Calculated properties

formula; space group; system; functional; electron work function [eV]; measured
(1 0 5) Ac3P2S surface; Immm; -; r2SCAN meta-GGA; 2.29; -
(1 0 3) AgZr2 surface; I4/mmm; -; r2SCAN meta-GGA; 3.92; -
(1 0 1) NiHoGe3 surface; Cmmm; spin-paired calculation; r2SCAN meta-GGA; 4.06; -
(12-31) Ta3AsTe3 surface; P6_3/m; -; r2SCAN+rVV10; 4.55; -
ZrMoAl6; P4/mmm; (101) surface; r2SCAN meta-GGA; 4.27; -
(1 2 1) NiNb2Si2 surface; Immm; spin-paired calculation; r2SCAN meta-GGA; 4.44; -
(1 0 0) Pd2ErGe surface; Pnma; -; r2SCAN meta-GGA; 3.05; -
(2 1 1) B2 AgSc surface; Pm-3m; -; r2SCAN meta-GGA; 3.43; -
(1 1 6) PbIn6Pt2Ce surface; I4/mmm; -; RPBE; 3.84; -
(1 0 0) In6Cu6Sm surface; Immm; -; r2SCAN meta-GGA; 4.20; -
(0 1 0) SnY5Te5 surface; C2/m; -; r2SCAN+rVV10; 3.63; -
(1 1 0) gallium surface; Cmce; -; r2SCAN+rVV10; 4.43; Ga (Cmce): work function 4.2 eV
(1 1 1) B32 GaLi surface; -; -; r2SCAN meta-GGA; 3.02; -
(1 0 1) RhMg2Ca surface; Pnma; -; r2SCAN meta-GGA; 2.54; -
(0 1 0) PtCuBiS2 surface; Cmc2_1; -; r2SCAN meta-GGA; 5.32; -
(1 1 0) Ir3Fe surface; Pm-3m; -; r2SCAN meta-GGA; 4.84; -
(1 0 0) RuMoP surface; Pnma; -; r2SCAN meta-GGA; 4.83; -
MgZr2In3; Cmmm; (001) surface; r2SCAN meta-GGA; 4.00; -
(3 1 0) Ni5B2 surface; C2/c; spin-paired calculation; DFT (PBEsol); 5.18; -
(1 0 0) ZnSc6Te2 surface; Pnma; -; r2SCAN+rVV10; 3.60; -
(1 3 0) Sc4TeS2 surface; Cmcm; -; DFT (PBEsol); 3.15; -
Sc4ZnS2; Cmcm; (130) surface; r2SCAN meta-GGA; 3.38; -
(0 1 0) AlPd4Si surface; Pmc2_1; -; r2SCAN meta-GGA; 4.68; -
(0 0 1) La4CaN4 surface; I4/m; -; r2SCAN meta-GGA; 2.44; -
(1 0 2) CuSr3Ge2 surface; Pnma; -; r2SCAN+rVV10; 2.75; -
HfPd5; Cmmm; (151) surface; r2SCAN+rVV10; 4.64; -
(0 0 1) TaScGe surface; I4/mmm; -; r2SCAN meta-GGA; 2.89; -
(1 1 1) CuIrZr4 surface; I422; -; r2SCAN meta-GGA; 3.76; -
Zr4GaP; P4/mcc; (102) surface; r2SCAN+rVV10; 3.50; -
(10-17) GaCu2Sr surface; R-3m; -; r2SCAN+rVV10; 3.29; -
(2 0 -1) Sn4Fe3 surface; C2/m; -; RPBE; 4.06; -
(3 0 -1) Zr6GaN3 surface; P2_1/m; -; DFT-LDA; 4.10; -